DFT results

In experiments on Ag (Fm-3m), the longitudinal speed of sound is 3704 m/s, or 3.704 km/s (isotropic, derived from tabulated elastic moduli), the transverse speed of sound is 1.59 km/s (polycrystal, 293 K) and the Debye temperature is 214 K (from elastic constants, from experimental elastic constants). GFN1-xTB (tight binding) gives Ag a v_L (polycrystal) of 3.872 km/s, a shear sound speed (polycrystalline) of 1.513 km/s and a Debye temperature Θ_D from the average sound velocity of 191.7 K.
Experiment gives InTe (I4/mcm) a formation enthalpy of -17.2 kcal/mol, or -0.373 eV/atom (298 K). PBE+D3(BJ) gives InTe (space group C2/m) an E_form of -0.27 eV/atom.
PBE+D3(BJ) predicts that Mo₂S₃Se (space group P3m1) (-1.5% biaxial strain in the (0001) plane) has a lattice strain perpendicular to the (0001) planes of 0.545 %.
DFT (LDA) gives L12 VRh₃ (+2.4% uniaxial strain along [001]) a density of electronic states g(E) within roughly 0.2 eV on either side of the Fermi level of 0.611 states/eV per atom, an average v_F of 4.810 10⁵ m/s, an E_strained − E_unstrained of 8.163 meV per atom and a uniaxial stress σ (positive in tension) of 8.431 GPa.
As measured, unstrained BaCd2P2 (P-3m1) has a = 4.402 Å (powder, Guinier X-ray diffraction). DFT-PBE predicts that BaCd₂P₂ (space group P3̄m1) (-0.5% biaxial strain in the (11-20) plane) has an a of 4.438 Å, a c of 7.563 Å, a density ρ of 5.439 g cm⁻³, a mean nearest-neighbor separation of 2.793 Å, a shortest Ba–neighbor distance in the first coordination shell of 3.248 Å and a d_max from Ba to its first coordination shell of 3.258 Å.
DFT-PBEsol gives Sr₂PbZrO₆ (space group Fm3̄m) (remark: without LO-TO splitting) a top zone-centre optical mode of 798 cm^-1.
GFN1-xTB (tight binding) predicts that ZrTi₃N₄ (space group C2/m) (+3% biaxial strain in the (010) plane) has a cell volume per atom of 9.8 Å^3/atom.
vdW-DF-cx predicts that GaVCGe (space group P3m1) has a net magnetization of 0.12 μB/atom.
DFT-r2SCAN predicts that Ti2TaCo3 (space group Cm) has an a of 11.31 Å, a b of 3.668 Å, a c of 7.734 Å, a density ρ of 9.392 g cm⁻³, a mean nearest-neighbor separation of 2.454 Å and an angle β between the conventional lattice vectors a and c of 91.27 degrees.
HSE06@PBE predicts that Mg₄GeSiO₈ (space group P3m1) has a calculated band gap of 5.91 eV.
GFN1-xTB (tight binding) predicts that W4Se7S (space group Cm) (-1% biaxial strain in the (001) plane) (remark: doubtful) has an average electron effective mass of 0.55 m_e.
rev-vdW-DF2 gives Zr₂SeTe₃ (space group P3m1) a cell volume per atom of 29.2 Å^3/atom.
DFT-PBE predicts that NaCl-type AgF has a total density of states (TDOS) at E_F of 0.176 states/eV per atom and an average v_F of 1.445 10⁵ m/s.
TPSS predicts that Cs3SbAsBr9 (space group P3m1) (on the lattice of Cs3SbAsI9) has an average electron effective mass of 0.79 m_e.
DFT-PBE predicts that an atomically thin sheet of In₄TeSeS₂ (-1% uniaxial strain in its plane, at right angles to a shortest lattice vector) (remark: doubtful) has an ionisation energy of 5.95 eV.
DFT-HSE06 gives cubic elpasolite Cs₂NaFeF₆ a calculated band gap of 5.11 eV.
DFT-r2SCAN gives In₂GaAlN₄ (space group P3m1) an E_form of -0.51 eV/atom.
MACE-MPA-0+D3(BJ) (machine-learned potential) predicts that NbAsO₅ (space group P4/nmm) (-1% uniaxial strain along [110]) has an E_strained − E_unstrained of 0.576 meV per atom and a uniaxial stress σ (positive in tension) of -1.360 GPa.
DFT (LDA) gives Ge₂SiN₄ (space group P2₁/m) (+1.6% biaxial strain in the (001) plane) an average electron effective mass of 0.35 m_e.
In experiments on Ni3Al (L12, Pm-3m) at ambient pressure, the saturation moment per atom is 0.0575 μB. DFT-PBE gives gamma′-Ni₃Al (at 8 GPa) a net magnetization of 0.16 μB/atom.
SevenNet-l3i5 (machine-learned potential) gives Zn2GaSc3O8 (space group Cm) (remark: without LO-TO splitting) a top zone-centre optical mode of 677 cm^-1.
MACE-MPA-0 (machine-learned potential) predicts that Li₆CS (space group P6̄m2) has an E_form of -0.30 eV/atom.
PET-OMat-S (machine-learned potential) predicts that Hf₂ZrTiO₈ (space group Pmm2) has a cell volume per atom of 11.1 Å^3/atom.
DFT (LDA) gives BiMn₂ScO₆ (space group R3) a net magnetization of 0.80 μB/atom.